At the revTPSS level, a (010) surface slab of Al2GaN3 (~14 Å slab cut parallel to {110} of the cubic parent structure, with In occupying the outermost Al sites) shows an EA of 4.14 eV.

At the DFT-PBEsol level, the (110) facet of zinc-blende GaP (film thickness 9.6 Å) shows an EA of 4.46 eV. Experiment gives the (110) surface of GaP (F-43m) an electron affinity of 3.74 eV ((110) face, photoemission ionisation energy less the band gap).